Simulation summary

Sb₂B₃N₅ in No. 160, -1% axial strain in the [0001] direction by SevenNet-l3i5 (machine-learned potential) -> average volume per atom 10.2 Å³ per atom
In2GaAlSe6 in R3 by GGA-PBE -> average volume per atom 24.1 Å³ per atom
CuPt-ordered GaAlAs₂, -3% axial strain in the [11̄00] direction by GFN1-xTB (tight binding) -> average volume per atom 22.5 Å³ per atom
La2MnSnO6 in C2/m by GGA-PBEsol -> average volume per atom 13.3 Å³ per atom
HfTiO₄ (hafnium titanate) in No. 115, at 12 gigapascals by r²SCAN -> average volume per atom 9.8 Å³ per atom
SnO₂ (tin dioxide) in No. 180 by GGA-PBEsol -> average volume per atom 22.7 Å³ per atom [experimental value: SnO2 (P42/mnm): volume = 11.91 Å³/atom (diffraction)]
SiGe7 in Cm, +2% biaxial strain in the (010) plane by GGA-PBE -> average volume per atom 24.2 Å³ per atom
NaLuS₂ (sodium lutetium sulfide) in No. 166 by GGA-PBEsol -> average volume per atom 21.2 Å³ per atom [experimental value: volume = 21.49 Å³/atom (293 K, diffraction)]
ZrBrCl in No. 129 by PET-OMat-S (machine-learned potential) -> average volume per atom 24.0 Å³ per atom
ScHO₂ in No. 36, at 4 gigapascals by rev-vdW-DF2 -> average volume per atom 10.1 Å³ per atom
MoSTe in No. 216 by GGA-PBE -> average volume per atom 22.9 Å³ per atom
AuCuFe2As2 in P-4m2 by PET-OMat-S (machine-learned potential) -> average volume per atom 15.2 Å³ per atom
MnCoNi2 in Pmmm by LDA (remark: not the ground state; doubtful) -> average volume per atom 10.1 Å³ per atom
AlP in P-6m2 by r²SCAN -> average volume per atom 16.6 Å³ per atom
NiCuAl₂ in No. 99 by GGA-PBE -> average volume per atom 13.2 Å³ per atom
SrCaCu₂O₄ in No. 123, (110) plane strained biaxially by -1% by AM05 -> average volume per atom 12.2 Å³ per atom
Ca₃PbF₈ in No. 123 by PET-MAD-S 1.6 (machine-learned potential) -> average volume per atom 14.4 Å³ per atom
SnMoTe4 in P21/m by r²SCAN+rVV10 -> average volume per atom 28.8 Å³ per atom
Cd₅Zn₅S₂Te₈ in No. 8, (100) plane strained biaxially by +1% by MACE-MPA-0 (machine-learned potential) -> average volume per atom 31.6 Å³ per atom
Ba₃ZrTi₂O₉ in No. 25, at 16 gigapascals by rigid-ion Morse (force field) (remark: doubtful) -> average volume per atom 12.5 Å³ per atom
Na₅EuNbAs₄ in No. 9 by PBE+U -> average volume per atom 27.2 Å³ per atom
BiP (bismuth phosphide) in No. 160 by rVV10 -> average volume per atom 27.2 Å³ per atom
YNbO₄ (yttrium niobate) in No. 4, (001) plane strained biaxially by -2% by TPSS -> average volume per atom 12.0 Å³ per atom [experimental value: unstrained YNbO4 (C2/c): volume = 12.22 Å³/atom (diffraction)]
In3Ga2AlSb6 in Cm, -1.5% biaxial strain in the (001) plane by GGA-PBEsol -> average volume per atom 31.0 Å³ per atom